With GGA-PBEsol, we obtain for TiMoVCrC2 (P4mm) a bulk modulus of 266 GPa.

With r²SCAN+SOC, we obtain for SrRu₂S₄O₂ (C2) (+2% biaxial strain parallel to (001)) a volume of 19.2 Å³ per atom.

Calculations on SnPtO₄ (tin platinum oxide) (I4₁md) with HSE yield a lattice constant a of 6.547 Å, a lattice constant c of 6.356 Å, a density of 9.210 g/cm³ and a mean distance to the nearest neighbour of 1.998 Å.

Calculations on ThCr2Si2-type BaRh2As2 (I4/mmm) with HSE (remark: without LO-TO splitting) yield a top optical phonon of 257 cm⁻¹.

Calculations on diindium trioxide (R3m) with PBEsol+D3(BJ) yield a computed smallest direct gap of 0.944 eV. As measured, In2O3 (cubic bixbyite, Ia-3) has a band gap of 2.7 eV (single crystal, photoemission).

Calculations on Te2Se (R3m) with HSE06+D3(BJ) yield a computed band gap of 0.69 eV.

With HSE, we obtain for SrHOI (P6₃mc) (at 6 GPa) a computed smallest direct gap of 5.119 eV.

With PET-MAD-S 1.6+D3(BJ) (machine-learned potential), we obtain for NaHgBiS₄ (sodium mercury bismuth sulfide) (I-4) an elastic constant C11 of 20.37 GPa, an elastic constant C12 of 16.13 GPa, an elastic constant C13 of 14.86 GPa, an elastic constant C33 of 17.00 GPa and an elastic constant C44 of 6.17 GPa.

With rev-vdW-DF2, we obtain for LaTaO4 (Cmc21) a volume of 13.7 Å³ per atom. Experimentally, LaTaO4 (Cmc21) has a volume of 13.70 Å³/atom (diffraction).

With SG4, we obtain for In₃Se₂S₂ (C2/m) a density of states within about 0.2 eV of the Fermi level of 0.195 states/eV per atom.

Calculations on CaLa2Au (R-3m) with HSE yield a lowest optical phonon at the zone centre (negative if imaginary) of 46.18 cm⁻¹.

With r²SCAN, we obtain for NiAl4 (R-3m) a volume of 14.5 Å³ per atom.

With MACE-MPA-0 (machine-learned potential), we obtain for Cd₂HgZnSe₄ (cadmium mercury zinc selenide) (Pmm2) a volume of 28.6 Å³ per atom.

Calculations on Li₅HF₄ (R-3m) (+1% biaxial strain parallel to (0001)) with r²SCAN (remark: without LO-TO splitting) yield a top optical phonon of 1115 cm⁻¹.

Calculations on In₂AlPTe₃ (Cm) with r²SCANh yield a computed band gap of 0.85 eV.

Calculations on Cd₃HgZn₃S₇ (cadmium mercury zinc sulfide) (R3m) with PET-MAD-S 1.6 (machine-learned potential) yield a bulk modulus of 63 GPa.

With r²SCAN, we obtain for CsKNaH₂F (I4mm) a mean electronic relative permittivity of 2.436, a long-wavelength refractive index (mean over directions) of 1.561 and a birefringence (extraordinary less ordinary index) of 0.003.

With HSE, we obtain for the Sr-Sn compound SrSn₂ (P-3m1) a computed band gap of 0.00 eV.

With r²SCAN, we obtain for the Nb-Mo compound Nb₅Mo (Cmmm) a density of 8.838 g/cm³, a mean distance to the nearest neighbour of 2.806 Å, a lattice constant a of 4.623 Å, a lattice constant b of 13.93 Å, a lattice constant c of 3.270 Å and a mean distance from the Mo site to its 8 nearest neighbours of 2.806 Å.

Calculations on CaMgTl2Br5Cl (P1) with GGA-PBEsol yield a mean distance from Br to its 2 nearest neighbours of 2.758 Å.

Calculations on Ca₂Au₂PSb (P3m1) (at 4 GPa) with MS2 yield a density of states within about 0.2 eV of the Fermi level of 0.091 states/eV per atom.

With GGA-PBEsol, we obtain for Ba₂CaTe₃ (barium calcium telluride) (P-3m1) an elastic Debye temperature of 191.9 K.

Calculations on Zr₂SiGeO₈ (I-4m2) with HISS yield a computed smallest direct gap of 7.832 eV.

With SevenNet-l3i5 (machine-learned potential), we obtain for LaLuCN₂O₂ (P3m1) a lowest optical phonon at the zone centre (negative if imaginary) of 88.02 cm⁻¹.

With GGA-PBEsol, we obtain for Cd5SSe4 (I-4m2) a lowest optical phonon at the zone centre (negative if imaginary) of 34.36 cm⁻¹.

With PET-OMAD-S+D3(BJ) (machine-learned potential), we obtain for Sb4Se4TeS (P2/m) a volume of 25.1 Å³ per atom.

Calculations on BaYF₅ (barium yttrium fluoride) (P4/mmm) (-0.75% biaxial strain parallel to (001)) with r²SCAN+D3(BJ) yield a computed band gap of 7.39 eV.

Calculations on In2Ga2STe3 (Pm) with PET-MAD-S 1.6+D3(BJ) (machine-learned potential) yield a shear modulus (Hill average) of 15.02 GPa, a Young's modulus (Hill average) of 37.34 GPa, a highest zone-centre vibration of the computed cell of 271.7 cm⁻¹ and a Poisson's ratio (Hill average) of 0.243.

With r²SCAN, we obtain for NaAcPb₂Se₄ (sodium actinium lead selenide) (I4/mmm) a lattice constant a of 6.198 Å, a lattice constant c of 12.42 Å, a density of 6.822 g/cm³ and a mean distance to the nearest neighbour of 3.099 Å.

With PET-MAD-S 1.6 (machine-learned potential), we obtain for Zr2PdN (P63/mmc) an energy of formation of -1.21 eV per atom.

Calculations on NaAgF₆ (sodium silver fluoride) (R-3m) (at 1.5 GPa) with GLLB-SC yield a computed band gap of 2.67 eV.

With GGA-PBEsol, we obtain for Ba3Lu4O9 (R32) (-2% biaxial strain in the (0001) plane) a volume of 15.4 Å³ per atom. Experiment gives unstrained Ba3Lu4O9 (R3) a volume of 16.24 Å³/atom (diffraction).